H2HgNCl in Pmma, No. 51, +1% uniaxial deformation along [010], cell otherwise fixed | DFT (LDA) (remark: without LO-TO splitting) | highest zone-center phonon frequency 3116 cm-1
Zn2Ge in Fm-3m, No. 225 | DFT-HSE06 (remark: without LO-TO splitting) | highest zone-center phonon frequency 157 cm-1
ordered Ba0.5Ca0.5ZnGe in P-3m1, No. 164 | DFT-HSE06 (remark: without LO-TO splitting) | highest zone-center phonon frequency 211 cm-1
cubic BaSi2 | DFT-r2SCAN (remark: without LO-TO splitting) | highest zone-center phonon frequency 351 cm-1; vs observed: BaSi2 (orthorhombic, Pnma): highest zone-centre phonon 486 cm⁻¹ (film, Raman microscopy)
Co4NiPd3Si4 in I-42m, No. 121, in the unit cell of Pt4NiPd3Si4 | DFT-r2SCAN (remark: doubtful; without LO-TO splitting) | highest zone-center phonon frequency 412 cm-1
MnCo2Sn3 in Cmmm, No. 65 | DFT-HSE06 (remark: doubtful: it relaxed to a cell whose proportions differ from the given one's by over 8%; without LO-TO splitting) | highest zone-center phonon frequency 259 cm-1
AuF2 in Cmce | BEEF-vdW (remark: doubtful: it relaxed to a cell whose proportions differ from the given one's by over 8%; without LO-TO splitting) | highest zone-center phonon frequency 438 cm-1
InB4NSb4 in R3m, No. 160 | DFT-r2SCAN (remark: without LO-TO splitting) | highest zone-center phonon frequency 855 cm-1
HfNb in P21/m, No. 11 | HSEsol (remark: without LO-TO splitting) | highest zone-center phonon frequency 200 cm-1
HfTiSe2Te2 in P3m1, +2% biaxial strain in the (0001) plane | rVV10 (remark: without LO-TO splitting) | highest zone-center phonon frequency 249 cm-1
ordered Ba0.5Sr0.5F in R-3m, No. 166, biaxially strained by +3% in the (0001) plane | DFT-HSE06 (remark: without LO-TO splitting) | highest zone-center phonon frequency 277 cm-1
ordered PbCdSe1.5Te0.5 in Pm, No. 6 | SevenNet-l3i5 (machine-learned potential) (remark: without LO-TO splitting) | highest zone-center phonon frequency 162 cm-1
PtSSe in C2/m, No. 12 | PET-OMat-S+D3(BJ) (machine-learned potential) (remark: without LO-TO splitting) | highest zone-center phonon frequency 331 cm-1
Rh2CuZn3 in Cmmm, on the lattice of Rh2AgZn3 | DFT-HSE06 (remark: without LO-TO splitting) | highest zone-center phonon frequency 229 cm-1
InSbCl6 in P312 | rVV10 (remark: without LO-TO splitting) | highest zone-center phonon frequency 248 cm-1
ordered Si0.25Ge0.75 in R3m, No. 160, biaxially strained by +3% in the (0001) plane | GFN1-xTB (tight binding) (remark: without LO-TO splitting) | highest zone-center phonon frequency 312 cm-1